DFT results

We ran r2SCAN on iridium ((001) biaxial strain, ε = +3%) and found that its density of states within about 0.2 eV of the Fermi level is 0.946 states/eV per atom, its mean Fermi velocity is 7.630 10⁵ m/s, its Drude plasma energy (mean over directions) is 10.42 eV, its Drude plasma energy (in the basal plane) is 10.55 eV, its Drude plasma energy (along c) is 10.17 eV and its resistivity times mean free path, ρλ (mean over directions) is 3.805 10⁻¹⁶ Ω m². Experimentally, Ir (Fm-3m) has a product of resistivity and mean free path of 3.8 10⁻¹⁶ Ω m² (film, 295 K, by Fuchs' model, Fuchs-Sondheimer fit of resistivity against thickness).
When LaRu2 (Fd-3m, no. 227) (lattice parameters set to LaAl2 values) is calculated with SCAN, the density of states within about 0.2 eV of the Fermi level is 1.396 states/eV per atom.
When epsilon-titanium hydride is calculated with PBEsol, the density of states within about 0.2 eV of the Fermi level is 0.379 states/eV per atom, the mean Fermi velocity is 2.501 10⁵ m/s, the Drude plasma energy (mean over directions) is 3.189 eV, the Drude plasma energy (in the basal plane) is 3.116 eV, the Drude plasma energy (along c) is 3.330 eV and the resistivity times mean free path, ρλ (mean over directions) is 14.89 10⁻¹⁶ Ω m².
When β-LiAl (Fd-3m) (+2% uniaxial strain along [110]) is calculated with PBE+D3(BJ), the density of states within about 0.2 eV of the Fermi level is 0.164 states/eV per atom, the mean Fermi velocity is 5.678 10⁵ m/s, the energy relative to the unstrained cell is 1.414 meV/atom and the uniaxial stress, positive in tension is 1.653 GPa.
When Ta3HfC4 (Pm-3m) (on the lattice of Ta3TiC4) is calculated with r2SCAN (remark: doubtful), the density of states within about 0.2 eV of the Fermi level is 0.256 states/eV per atom.
When HfZrCO (P4/mmm, no. 123) (lattice parameters set to HfZrCN values) is calculated with PBEsol, the density of states within about 0.2 eV of the Fermi level is 0.351 states/eV per atom, the mean Fermi velocity is 7.644 10⁵ m/s, the Drude plasma energy (mean over directions) is 6.900 eV, the Drude plasma energy (in the basal plane) is 6.839 eV, the Drude plasma energy (along c) is 7.021 eV and the resistivity times mean free path, ρλ (mean over directions) is 8.384 10⁻¹⁶ Ω m².
We ran PBE on cubic trivanadium silicide (P = 9 GPa) and found that its density of states within about 0.2 eV of the Fermi level is 1.486 states/eV per atom.
When B2 ruthenium aluminide (Pm-3m, no. 221) is calculated with PBE, the density of states within about 0.2 eV of the Fermi level is 0.814 states/eV per atom and the mean Fermi velocity is 5.437 10⁵ m/s.
When HfNbN2 (P-6m2) (on the lattice of HfWN2) is calculated with PBEsol, the density of states within about 0.2 eV of the Fermi level is 0.410 states/eV per atom, the mean Fermi velocity is 3.848 10⁵ m/s, the Drude plasma energy (mean over directions) is 4.024 eV, the Drude plasma energy (in the basal plane) is 4.475 eV, the Drude plasma energy (along c) is 2.920 eV and the resistivity times mean free path, ρλ (mean over directions) is 12.67 10⁻¹⁶ Ω m².
We ran LDA on yttrium dicarbide (P6/mmm, no. 191) and found that its density of states within about 0.2 eV of the Fermi level is 0.404 states/eV per atom and its mean Fermi velocity is 6.373 10⁵ m/s.
We ran PBE on Li3Al2 (R-3m) and found that its density of states within about 0.2 eV of the Fermi level is 0.199 states/eV per atom.
We ran revPBE on RbN2 (I4/mmm, no. 139) (lattice parameters set to RbO2 values) and found that its density of states within about 0.2 eV of the Fermi level is 0.596 states/eV per atom and its mean Fermi velocity is 3.621 10⁵ m/s.